Calculated properties

| crystal | space group | measured | theory | remark | energy of formation [eV per atom] |
|---|---|---|---|---|---|
| Al2Ga2O8Si | C2/m | - | PBEsol | - | -2.53 |
| Ge2Mn6Si4Y | P6/mmm | - | MACE-MPA-0 (machine-learned potential) | - | -0.40 |
| tetragonal AuBr3Cs | - | - | PBE+D3(BJ) | doubtful: it includes the strain energy of another functional's geometry | -1.07 |
| Al3GaAs4 | Pm-3m | - | PBE | - | -0.16 |
| CsKPdBr4 | Pmmm | - | PBE | - | -1.29 |
| BaCdFe2O6Sr2 | Cm | - | PBE | - | -1.86 |
| PtAs2 (platinum diarsenide) | P-3m1 | PtAs2 (Pa-3): formation enthalpy -175.7 kJ/mol (powder, 298 K, torsion effusion decomposition pressures) | MACE-MPA-0 (machine-learned potential) | doubtful: it relaxed to a cell whose proportions differ from the given one's by over 8% | -0.21 |
| CsCl-type rubidium iodide | - | RbI (cubic, Fm-3m): formation enthalpy -334 kJ/mol, or -1.73 eV/atom (298 K) | PBE+D4 | doubtful: it includes the strain energy of another functional's geometry | -1.68 |
| As2OTi2 | Cmcm | - | PBE | - | -1.22 |
| FeB-type HfSi | Pnma | formation enthalpy -142 kJ/mol (298 K) | LDA | doubtful: it includes the strain energy of another functional's geometry | -0.92 |
| AlGa2InO8Zn2 | Cm | - | PBEsol+D3(BJ) | doubtful: it includes the strain energy of another functional's geometry | -1.94 |
| Pt2Mo-type Ni2V | - | - | LDA | doubtful: it includes the strain energy of another functional's geometry | -0.27 |
| Na6Se4Zn | P6_3mc | - | LDA | doubtful: it includes the strain energy of another functional's geometry | -1.01 |
| GePd3Si2TaTi2 | Pm | - | PBE | doubtful: it includes the strain energy of another functional's geometry | -0.68 |
| GePt2Si | Pmn2_1 | - | PBE | - | -0.56 |
| In2Si2O7 | C2/m | - | optB88-vdW | - | -2.35 |